Nb3WS7Se (space group P3m1, trigonal), at 6 GPa
functional: WC
remark: doubtful
DOS near EF (about ±0.4 eV): 0.530 states/eV per atom

W3Ge2Si4 (space group Fmm2, orthorhombic), +1.6% biaxial strain in the (010) plane, other dimensions held
functional: r2SCAN meta-GGA
remark: doubtful
DOS near EF (about ±0.2 eV): 0.103 states/eV per atom

MgPdSr2O4 (space group P4/mmm, tetragonal)
functional: DFT-LDA
heat of formation: -2.08 eV atom⁻¹

Ti3NbO8 (space group C222, orthorhombic)
functional: SevenNet-l3i5 (machine-learned potential)
arithmetic mean of the Voigt and Reuss shear moduli: 35.10 GPa
Hill-averaged Young's modulus: 97.89 GPa
ν_VRH: 0.394
speed of sound (longitudinal, polycrystalline): 6.978 km s⁻¹
polycrystalline shear wave velocity: 2.914 km s⁻¹
Debye temperature (elastic): 426.3 K

Li2TaNbO6 (space group R3), -1.5% biaxial strain in the (0001) plane
functional: HSE06@PBE
computed minimum direct band gap: 5.508 eV

ordered Sc0.5Al0.5N (space group P4/mmm, tetragonal), +0.8% biaxial strain in the (110) plane
functional: r2SCAN meta-GGA
remark: without LO-TO splitting
highest phonon wavenumber at q = 0 (without LO–TO splitting): 637 cm-1

Ge2SeSO6 (space group Pm)
functional: SevenNet-l3i5 (machine-learned potential)
remark: doubtful: it relaxed to a cell whose proportions differ from the given one's by over 8%
heat of formation: -1.01 eV atom⁻¹

alpha-cristobalite GeO2 (space group P41212)
functional: DFT (PBE)
E − E(P6222): -59.17 meV per atom

AlCuCaLi (space group F-43m, cubic)
functional: SevenNet-l3i5 (machine-learned potential)
V/N: 18.1 Å3/atom

InTiO3 (space group R3c, rhombohedral)
functional: DFT-LDA
V/N: 11.0 Å3/atom

FePb2I6 (space group Fm-3m, cubic)
functional: r2SCAN meta-GGA
computed minimum direct band gap: 0.240 eV

chalcopyrite GaCuSe2, at 2 GPa
functional: DFT (PBEsol)
V/N: 21.0 Å3/atom
lab value: GaCuSe2 (I-42d) at ambient pressure: volume 21.76 Å³/atom (293 K, diffraction)

ordered Si0.5Sn0.5 (space group P63mc, hexagonal)
functional: r2SCAN+rVV10
computed bandgap: 0.43 eV

TlRbF4 (space group P4/mbm, tetragonal)
functional: DFT (PBE)
ρ_calc: 4.974 g/cm^3
average nearest-neighbour interatomic distance: 2.348 angstrom
cell parameter a: 5.964 angstrom
c: 6.867 angstrom
mean bond length between the Tl site and its 6 nearest neighbours: 2.194 angstrom
lab value: TlRbF4 (Pca21): density 5.77 g/cm³ (measured density)

Ni5Lu (space group P6/mmm, hexagonal), +1% uniaxial strain along [1-100]
functional: DFT (PBEsol)
total magnetic moment per atom: 0.27 Bohr magnetons per atom

Pb2TiSnO6 (space group Amm2), +3.6% shear strain between [010] and [001]
functional: SevenNet-0 (machine-learned potential)
strain energy per atom: 2.888 meV per atom
τ: 1.881 GPa